Computed values

Compound & Space group & Case & Functional & Remark & ΔE$_{f}$ [eV atom⁻¹] & measured \\
\hline
Zn2SnO4 & Pbam & - & r²SCAN & doubtful: it includes the strain energy of another functional's geometry & -1.74 & - \\
Al$_{2}$GaAs$_{3}$ & No. 8 & Cm ordered phase, 44% dissimilar pairs & MACE-MPA-0 (machine-learned potential) & - & -0.44 & - \\
hafnium zirconate & No. 7 & - & LDA & doubtful: it includes the strain energy of another functional's geometry & -3.88 & - \\
TiHfSr$_{2}$O$_{6}$ & No. 38 & - & r²SCAN & doubtful: it includes the strain energy of another functional's geometry & -3.59 & - \\
Al$_{2}$InN$_{3}$ & No. 156 & - & GGA-PBE & doubtful: it includes the strain energy of another functional's geometry & -0.76 & - \\
Mo3ReS8 & P-6m2 & - & PBE+D3(BJ) & - & -0.86 & - \\
Mg$_{2}$Sr & No. 194 & - & LDA & - & -0.12 & formation enthalpy = -21.3 kJ/mol, or -0.0737 eV/atom (MgZn2 type (C14), 298 K) \\
Fe2CO & R-3m & spins ferromagnetic & r²SCAN & doubtful: it includes the strain energy of another functional's geometry & -0.23 & - \\
cubic perovskite caesium calcium fluoride & No. 221 & - & PET-MAD-S 1.6 (machine-learned potential) & - & -3.77 & - \\
HfSi$_{4}$C$_{5}$ & No. 160 & - & GGA-PBEsol & doubtful: it includes the strain energy of another functional's geometry & -0.16 & - \\
GeSi$_{5}$ & No. 156 & - & r²SCAN & - & 0.01 & - \\
MnSi & P63/mmc & started as wurtzite & GGA-PBEsol & - & 0.31 & MnSi (P213): formation enthalpy = -60 kJ/mol, or -0.311 eV/atom \\
CuAgCl$_{2}$ & No. 115 & - & PBE+D3 & doubtful: it relaxed to a cell whose proportions differ from the given one's by over 8% & -0.36 & - \\
δ-AuSn & P63/mmc & - & vdW-DF & doubtful: it includes the strain energy of another functional's geometry & 0.04 & formation enthalpy = -30.5 kJ/mol (at 273 K, by metal solution calorimetry) \\
NaCuAs & P63/mmc & - & GGA-PBE & - & -0.21 & - \\
KNaGeF6 & F-43m & - & GGA-PBEsol & - & -2.74 & - \\